| compound | space group | case | theory | remark | result | measured |
|---|---|---|---|---|---|---|
| Al5P2AsSb2 | Cm | neutral antisite P on the Al sublattice (next to 1 P and 3 Sb), 30-atom supercell | ωB97X | - | calculated largest E_g near the Fermi energy 4.296 eV; calculated ε(lowest unoccupied) − ε(highest occupied) 4.296 eV; net spin magnetic moment per cell 0.000 μB; largest atomic spin magnetic moment 0.000 μB | - |
| TiSi2C3 | Cm | substitutional Bi impurity at the Si site (site 1 of 4), sublattice concentration 1/16 | HSE06 hybrid DFT | - | calculated largest E_g near the Fermi energy 2.087 eV; calculated ε(lowest unoccupied) − ε(highest occupied) 0.000 eV; net spin magnetic moment per cell 1 μB; largest atomic spin magnetic moment 0.155 μB | - |
| potassium metatantalate | C2/m | - | TM | - | calculated largest E_g near the Fermi energy 3.737 eV; calculated ε(lowest unoccupied) − ε(highest occupied) 3.737 eV | KTaO3 (perovskite, Pm-3m): band gap = 3.6 eV |
| Al2CuLiSe4 | I-42m | - | DD-r²SCANH | - | calculated largest E_g near the Fermi energy 2.916 eV; calculated ε(lowest unoccupied) − ε(highest occupied) 2.916 eV | - |
| Al3BN2P2 | P-4m2 | neutral missing N atom, 64-atom supercell | r²SCAN+D3(BJ) | - | calculated largest E_g near the Fermi energy 0.319 eV; calculated ε(lowest unoccupied) − ε(highest occupied) 0.319 eV | - |
| RhTe6I3 | R-3c | substitutional Ru impurity at the Rh site, sublattice concentration 1/4 | HSE06 hybrid DFT | - | calculated largest E_g near the Fermi energy 1.328 eV; calculated ε(lowest unoccupied) − ε(highest occupied) 0.000 eV | - |
| GaSn2CuO4 | C2/m | - | DSH | - | calculated largest E_g near the Fermi energy 1.776 eV; calculated ε(lowest unoccupied) − ε(highest occupied) 1.776 eV | - |
| PbSn2S3 | P-1 | - | DD-r²SCANH | - | calculated largest E_g near the Fermi energy 1.701 eV; calculated ε(lowest unoccupied) − ε(highest occupied) 1.701 eV | - |
| potassium tetrafluoridobromate(III) | I4/mcm | substitutional Se impurity at the F site, sublattice concentration 1/16 | HSE06 hybrid DFT | - | calculated largest E_g near the Fermi energy 2.090 eV; calculated ε(lowest unoccupied) − ε(highest occupied) 2.090 eV; net spin magnetic moment per cell 1 μB; largest atomic spin magnetic moment 0.521 μB | - |
| Bi2SrO4 | C2/m | - | r2SCAN meta-GGA | - | calculated largest E_g near the Fermi energy 3.102 eV; calculated ε(lowest unoccupied) − ε(highest occupied) 3.102 eV | - |
| AgRbI2 | I-4m2 | substitutional Cl impurity at the I site, sublattice concentration 1/18 | r2SCAN meta-GGA | - | calculated largest E_g near the Fermi energy 2.741 eV; calculated ε(lowest unoccupied) − ε(highest occupied) 2.741 eV | - |
| CaMnF5 | C2/c | Sn substituting for Mn, 1 in 4 | HISS | not the ground state; doubtful | calculated largest E_g near the Fermi energy 2.947 eV | - |
| thortveitite-type dimanganese diphosphate | - | - | HSE06 hybrid DFT | not the ground state | calculated largest E_g near the Fermi energy 4.615 eV; calculated ε(lowest unoccupied) − ε(highest occupied) 4.615 eV; largest atomic spin magnetic moment 4.443 μB | - |
| hexagonal delafossite CuYO2 | - | substitutional Si impurity at the Cu site, 12.5% Si substitution | DFT (PBEsol) | - | calculated largest E_g near the Fermi energy 0.834 eV; calculated ε(lowest unoccupied) − ε(highest occupied) 0.000 eV | undoped CuYO2 (phase not stated): optical gap = 3.5 eV |
| CoAgK2H6 | P-3m1 | - | HSE06 hybrid DFT | - | calculated largest E_g near the Fermi energy 3.329 eV; calculated ε(lowest unoccupied) − ε(highest occupied) 3.329 eV | - |
| potassium bromoplatinite | P4/mmm | - | r²SCANh | - | calculated largest E_g near the Fermi energy 2.563 eV; calculated ε(lowest unoccupied) − ε(highest occupied) 2.563 eV | - |
| InHS | P-1 | neutral Li in an interstitial position, 24-atom supercell | HSE06+D3(BJ) | - | calculated largest E_g near the Fermi energy 1.863 eV; calculated ε(lowest unoccupied) − ε(highest occupied) 0.000 eV | - |
| Ruddlesden–Popper Ta2SrLi2O7 | I4/mmm | substitutional F impurity at the O site (5-fold site), sublattice concentration 1/14 | DFT (PBEsol) | - | calculated largest E_g near the Fermi energy 2.426 eV; calculated ε(lowest unoccupied) − ε(highest occupied) 0.000 eV | undoped Ta2SrLi2O7 (I4/mmm): band gap = 3.9 eV (powder, diffuse reflectance) |
| Ca4PAsBr2 | P2/m | - | HSE06 hybrid DFT | - | calculated largest E_g near the Fermi energy 2.225 eV; calculated ε(lowest unoccupied) − ε(highest occupied) 2.225 eV | - |
| Sn3Pb3S4Se2 | P3m1 | neutral missing Se atom (next to 3 Pb and 3 Sn), 36-atom supercell | r2SCAN meta-GGA | doubtful: the cells may differ in a second way, such as a distortion that only some of them made, so their differences needn't come from the stated change | calculated largest E_g near the Fermi energy 0.464 eV; calculated ε(lowest unoccupied) − ε(highest occupied) 0.464 eV | - |
| Zn2PN3 | Cmc21 | Hg substituting for Zn, 6.25% Hg | HSE06 hybrid DFT | - | calculated largest E_g near the Fermi energy 3.688 eV; calculated ε(lowest unoccupied) − ε(highest occupied) 3.688 eV | Zn2PN3 (Cmc21): optical gap = 3.7 eV (at an unstated temperature, by diffuse reflectance spectroscopy, on a powder) |
| rutile germanium(IV) oxide | - | substitutional Ru impurity at the Ge site, sublattice concentration 1/16 | HISS | - | calculated largest E_g near the Fermi energy 3.948 eV; calculated ε(lowest unoccupied) − ε(highest occupied) 3.948 eV; net spin magnetic moment per cell 2 μB; largest atomic spin magnetic moment 1.359 μB | undoped GeO2 (rutile, P42/mnm): band gap = 4.68 eV |
| GaCsSe2 | C2/c | substitutional Bi impurity at the Se site, sublattice concentration 1/16 | r²SCAN+rVV10 | doubtful | calculated largest E_g near the Fermi energy 1.366 eV | - |
| Hf3Si3N8 | C2 | neutral missing Si atom (site 2 of 2), 28-atom supercell | HSE06 hybrid DFT | doubtful: the cell, or its vacuum, may be too small for this result | calculated largest E_g near the Fermi energy 1.591 eV; calculated ε(lowest unoccupied) − ε(highest occupied) 0.406 eV; net spin magnetic moment per cell 1.999 μB; largest atomic spin magnetic moment 0.346 μB | - |
| wolframite-type NiMoO4 | P2/c | - | B3LYP | - | calculated largest E_g near the Fermi energy 2.963 eV; calculated ε(lowest unoccupied) − ε(highest occupied) 2.963 eV; largest atomic spin magnetic moment 1.678 μB | band gap = 1.7 eV (polycrystal, 295 K, optical reflectance edge); NiMoO4 (C2/m): ordered moment = 1.62 μB (for Ni, 1.5 K, neutron powder diffraction) |
| Sr2LiSiO4F | P21/m | - | evGW0@r²SCAN | - | calculated largest E_g near the Fermi energy 7.817 eV; calculated ε(lowest unoccupied) − ε(highest occupied) 7.817 eV | - |
| SnGe6STe6 | Cm | neutral missing Ge atom (site 6 of 6), 42-atom supercell | HSE06 hybrid DFT | - | calculated largest E_g near the Fermi energy 0.656 eV; calculated ε(lowest unoccupied) − ε(highest occupied) 0.000 eV | - |
| M'-type yttrium orthotantalate | - | substitutional Sr impurity at the Y site, sublattice concentration 1/4 | HSE06 hybrid DFT | - | calculated largest E_g near the Fermi energy 5.108 eV; calculated ε(lowest unoccupied) − ε(highest occupied) 0.000 eV; net spin magnetic moment per cell 1 μB; largest atomic spin magnetic moment 0.228 μB | YTaO4 (P2/c): optical gap = 5.1 eV (at an unstated temperature, from absorption and luminescence, on a powder) |
| Zr4SnSe10 | - | sheet | r²SCAN+rVV10+SOC | - | calculated largest E_g near the Fermi energy 0.582 eV; calculated ε(lowest unoccupied) − ε(highest occupied) 0.582 eV | - |
| ZnK2Si2O6 | C2221 | - | HSE06 hybrid DFT | - | calculated largest E_g near the Fermi energy 5.820 eV; calculated ε(lowest unoccupied) − ε(highest occupied) 5.820 eV | - |
| AlGaInSb3 | P2 | substitutional Si impurity at the In site, sublattice concentration 1/4 | r²SCAN+D3(BJ) | - | calculated largest E_g near the Fermi energy 0.359 eV; calculated ε(lowest unoccupied) − ε(highest occupied) 0.000 eV | - |
| Au2ZnF8 | P21/c | substitutional Ga impurity at the Zn site, sublattice concentration 1/4 | PBE0 | - | calculated largest E_g near the Fermi energy 3.389 eV; net spin magnetic moment per cell 1 μB; largest atomic spin magnetic moment 0.165 μB | - |